Computed values

With PET-OMAD-S (machine-learned potential), we obtain for GaAlAs2 in P3m1 a second-order elastic constant C44 of 29.49 GPa.
With SCAN, we obtain for In2PSb in P3m1 (+1% biaxial strain parallel to (0001)) a D(E) averaged from about 0.2 eV below to about 0.2 eV above EF of 0.035 states/eV per atom.
Experiment gives Ni3Ta (I4/mmm) a volume of 12.26 Å³/atom (diffraction). Calculations on D022 Ni3Ta with GGA-PBEsol yield a volume per atom of 11.9 Å3/atom.
Calculations on a two-dimensional (2D) nanosheet of NiClI (biaxially strained in plane by +0.5%) with LDA+U yield a net magnetic moment μ of 0.67 μ_B/atom.
Calculations on BiAgNH in R3m with HSE06@PBE yield a calculated electronic band gap of 1.17 eV.
Calculations on Th2CeO6 in Immm with GGA-PBEsol (remark: doubtful) yield a me* of 9.15 mₑ.
Calculations on Cu3Ni2 in R-3m (+1% [0001] uniaxial strain) with GGA-PBEsol (remark: doubtful) yield a largest atomic spin magnetic moment of 0.158 μB.
With r2SCAN+rVV10, we obtain for VHfSi in F-43m a D(E) averaged from about 0.2 eV below to about 0.2 eV above EF of 0.401 states/eV per atom, an average Fermi velocity of 3.137 10⁵ m/s, a degree of spin polarisation around EF of 28.69 % and a largest atomic spin magnetic moment of 2.886 μB.
With r²SCAN, we obtain for Rb3NiF6 in P-1 a largest atomic spin magnetic moment of 0.930 μB.
With rev-vdW-DF2, we obtain for Sn2Ge2SSe2Te in Pm (1.5 GPa) an a-axis length of 4.480 angstrom, a b of 4.026 angstrom, a unit-cell parameter c of 22.29 angstrom, a crystal density of 5.785 g/cm^3, a nearest-neighbor distance averaged over all atoms of 2.652 angstrom and a d_min(Se–first shell) of 2.560 angstrom.
Calculations on B6AlP7 in R3m with GGA-PBE yield a heat of formation of -0.32 eV/atom.
With GGA-PBE, we obtain for Ga4Nb3Ta3 in Amm2 a D(E) averaged from about 0.2 eV below to about 0.2 eV above EF of 0.377 states/eV per atom.
With PET-OMAD-S (machine-learned potential), we obtain for PtCdSeTe in P4/mmm a heat of formation of -0.16 eV/atom.
With GGA-PBEsol, we obtain for InAgPdFe in F-43m (8 GPa) an electronic DOS g(EF) of 0.744 states/eV per atom, an average Fermi velocity of 3.762 10⁵ m/s, a degree of spin polarisation around EF of -58.17 % and a largest atomic spin magnetic moment of 2.988 μB.
With revTPSS, we obtain for Al2TeSe in R3m a calculated electronic band gap of 1.03 eV.
With PBE+U, we obtain for H2InFeSe4 in Pm a D(E) averaged from about 0.4 eV below to about 0.4 eV above EF of 0.307 states/eV per atom.
With PBE+U, we obtain for Ni2Eu2LuP3 in Cmcm a heat of formation of -0.97 eV/atom.
Calculations on ZrSi2CGe2 in Imm2 with GGA-PBE yield a volume per atom of 19.1 Å3/atom.
Calculations on Sn2Pb3S5 in C2/m (applied [100]–[010] shear of +2.25%) with r²SCAN yield a nearest-neighbor distance averaged over all atoms of 2.818 angstrom and a maximum first-shell bond length around tin of 3.279 angstrom.
Calculations on AlGa3P4 in Amm2 (1.5 GPa) with GGA-PBEsol yield an a-axis length of 3.831 angstrom, a b of 7.661 angstrom, a unit-cell parameter c of 10.83 angstrom, a crystal density of 3.764 g/cm^3 and a nearest-neighbor distance averaged over all atoms of 2.344 angstrom.
With GGA-PBEsol, we obtain for GaIn2BAs4 in I-4 a volume per atom of 22.4 Å3/atom.
As measured, HfCs2I6 (Fm-3m) has a volume of 43.46 Å³/atom (diffraction). Calculations on vacancy-ordered double perovskite HfCs2I6 with PW91 yield a volume per atom of 46.1 Å3/atom.
With r2SCAN+D3(BJ), we obtain for GaInSe2 in R3m (+3% [1-100] uniaxial strain) an average strain perpendicular to the loading direction of -0.748 %.
Calculations on Ni5B in I4/mmm with PET-OMat-S (machine-learned potential) yield a heat of formation of 0.06 eV/atom.
With GGA-PBEsol, we obtain for Zn2NiAu in Fm-3m a D(E) averaged from about 0.2 eV below to about 0.2 eV above EF of 0.417 states/eV per atom and an average Fermi velocity of 8.284 10⁵ m/s.
Calculations on Li2Br3 in R-3c with SevenNet-l3i5 (machine-learned potential) (remark: doubtful: it relaxed to a cell whose proportions differ from the given one's by over 8%) yield a heat of formation of -1.19 eV/atom.
Calculations on AlGaIn2O6 in R3 with DFT-LDA yield a me* of 0.21 mₑ.
Calculations on HoP in Fm-3m with GGA-PBE (remark: not the ground state) yield a net magnetic moment μ of 1.95 μ_B/atom.
In the lab, Pt (Fm-3m) shows a volume of 15.08 Å³/atom (diffraction). With LAK, we obtain for Pt a volume per atom of 16.0 Å3/atom.
Measurements on NbNaO3 (Pbcm) find a volume of 11.88 Å³/atom (diffraction). Calculations on NbNaO3 in Amm2 with MACE-MPA-0 (machine-learned potential) yield a volume per atom of 13.1 Å3/atom.
With GGA-PBEsol, we obtain for Zn2Mg3O5 in R-3m (-3% [1-100] uniaxial strain) an average strain perpendicular to the loading direction of 0.780 %.
Calculations on Sn4AuPd6Ag in C2/m (-1% biaxial strain parallel to (001)) with GGA-PBE yield a D(E) averaged from about 0.4 eV below to about 0.4 eV above EF of 0.332 states/eV per atom.